Task: estimate the r2SCAN+rVV10 result for Bi6CuZr6S19Cl5 (space group P21/m).
Answer: mean atomic volume 24.1 Å³/atom

Q: What does r²SCAN give for Mn2Fe2BSb2 (space group I4/m, #87)?
A: The mean atomic volume is 14.7 Å³/atom.

Q: What does r²SCAN give for Mg4Ti7N12 (space group C2, #5)?
A: The mean atomic volume is 10.0 Å³/atom.

Task: estimate the HSE result for Li4MgO3 (space group Ibca, #73).
Answer: mean atomic volume 9.1 Å³/atom

Q: What does r²SCAN give for ordered PtSn0.75Ge0.25 (space group P63/mmc, #194)?
A: The mean atomic volume is 19.6 Å³/atom.

Task: estimate the r²SCAN result for CsNi3Sc12Ge3Te12 (space group P-62m, #189).
Answer: mean atomic volume 28.2 Å³/atom

Q: What does r²SCAN give for Th3MnSi5 (space group P6/mmm, #191)?
A: The mean atomic volume is 20.5 Å³/atom.

Task: estimate the GGA-PBEsol result for Ba2Mg3Bi3 (space group P63/mcm, #193).
Answer: mean atomic volume 34.6 Å³/atom

Q: What does r2SCAN+rVV10 give for SrIrSb (space group Pnma, #62)?
A: The mean atomic volume is 23.1 Å³/atom.

Q: What does r²SCAN give for GaTeI (space group Pbca, #61)?
A: The mean atomic volume is 37.3 Å³/atom.

Q: What does HSE give for MgNi7Hf4O16 (space group R-3m, #166)?
A: The mean atomic volume is 11.2 Å³/atom.

Task: estimate the r²SCAN result for KTaSi2O7 (space group P4bm, #100).
Answer: mean atomic volume 14.0 Å³/atom

Q: What does r²SCAN give for Ni6Ru7Al12Te (space group P-4m2, #115)?
A: The mean atomic volume is 13.6 Å³/atom.

Q: What does HSE give for Sr7ZnMn16F48 (space group P-31m)?
A: The mean atomic volume is 15.0 Å³/atom.

Q: What does r²SCAN give for CoNiSn3 (space group P3m1, #156)?
A: The mean atomic volume is 18.0 Å³/atom.

Q: What does r²SCAN give for Co2V2O7 (space group P-1, #2)?
A: The mean atomic volume is 12.1 Å³/atom.
In experiments on Co2V2O7 (P21/c), the volume is 11.71 Å³/atom (diffraction).

Task: estimate the r2SCAN+D4 result for ZrTe2 (space group P-31c, #163).
Answer: mean atomic volume 33.4 Å³/atom

Q: What does r²SCAN give for CuIn4Nb5O20 (space group P2/c, #13)?
A: The mean atomic volume is 11.8 Å³/atom.

Task: estimate the r²SCAN result for Hf5Ge3Si (space group P63/mcm, #193).
Answer: mean atomic volume 18.1 Å³/atom

Q: What does r2SCAN+U+rVV10 give for MnCr2O8 (space group P-3)?
A: The mean atomic volume is 12.9 Å³/atom.

Q: What does r2SCAN+rVV10 give for NaYTe2 (space group R-3m)?
A: The mean atomic volume is 31.1 Å³/atom.

Task: estimate the r²SCAN result for Ag2CrO4 (space group Pnma).
Answer: mean atomic volume 13.7 Å³/atom
As measured, it has a volume of 13.99 Å³/atom (diffraction).

Q: What does HSE give for ordered Ge0.2Si0.8C (space group I-4, #82)?
A: The mean atomic volume is 10.6 Å³/atom.

Task: estimate the r2SCAN+rVV10 result for Hg2Mo3I7Br (space group P-1, #2).
Answer: mean atomic volume 33.5 Å³/atom